Computed values

- wurtzite-stannite Cu₂CdSiS₄, under 2.5 GPa: PET-OMat-S (machine-learned potential) volume 18.9 Å³/atom; vs experiment: Cu2CdSiS4 (Pmn21) at ambient pressure: volume = 19.24 Å³/atom (diffraction)
- YRh₂GeP (I4mm, No. 107): HISS volume 16.0 Å³/atom
- Cd₂Mg₆S₅Te₃ (P3m1, No. 156): r2SCAN+rVV10 calculated smallest direct gap 0.949 eV
- Ta₂MoCo₆Al₃ intermetallic (P4/mmm, No. 123): PBEsol density 10.08 g/cm³, mean distance to the nearest neighbour 2.488 Å, lattice constant a 2.745 Å, lattice constant c 19.52 Å, mean distance from the Ta site to its 8 nearest neighbours 2.640 Å
- B1 strontium oxide, +3% (110) biaxial strain, out-of-plane dimension fixed: PBEsol (remark: doubtful) mean electron mass 0.52 m_e; vs experiment: unstrained SrO (Fm-3m): electron mass = 0.77 m_e (polaron, Hall mobility)
- NbRu₂Al₃ intermetallic (P4/mmm, No. 123): RPA@r2SCAN energy of formation -0.55 eV/atom
- NiPt intermetallic (Amm2, No. 38), +1% [001] uniaxial strain: r2SCAN net moment 0.64 μB/atom; vs experiment: unstrained Ni0.5Pt0.5 (alloy, Fm-3m): saturation moment per atom = 0.22 μB (average moment per atom)
- Ag₂ZnSnS₄ (silver zinc tin sulfide) (Ama2, No. 40): PBEsol volume 22.3 Å³/atom
- rubidium rhodium oxide (Rb₃RhO₄) (I4/mmm, No. 139), -3% [100] uniaxial strain, lateral dimensions fixed: PET-OMat-S (machine-learned potential) energy relative to the unstrained cell 4.598 meV/atom, uniaxial stress, positive in tension -2.447 GPa
- rock-salt yttrium monoselenide, under 3 GPa: rSCAN density of states within about 0.2 eV of the Fermi level 0.469 states/eV per atom, mean Fermi velocity 8.903 10⁵ m/s
- gadolinium aluminum oxide (Gd₃AlO) (P-4m2, No. 115), under 3 GPa: vdW-DF-cx+U net moment 0.00 μB/atom
- Ti₃Al₇ intermetallic (C2/m, No. 12): SG4 energy of formation -0.42 eV/atom
- perovskite SrBiO₃, biaxial ε_∥ = -1.5%, (010) plane: HSE06 onset of strong absorption (10 per μm) 2.049 eV, reflectance at 589 nm 37.48 %, refractive index at 589 nm 3.973, extinction coefficient at 589 nm 0.830, refractive index at 193 nm 2.254, extinction coefficient at 193 nm 0.701
- scheelite lutetium niobate: r2SCAN+D3(BJ) (remark: without LO-TO splitting) top optical phonon 802 cm-1
- CS₁₄ (R-3m, No. 166), biaxial ε_∥ = +1.5%, (0001) plane: LDA calculated band gap 2.45 eV
- strontium chromium iron phosphide (SrCrFeP₂) (I-4m2, No. 119): HSE06 calculated band gap 0.00 eV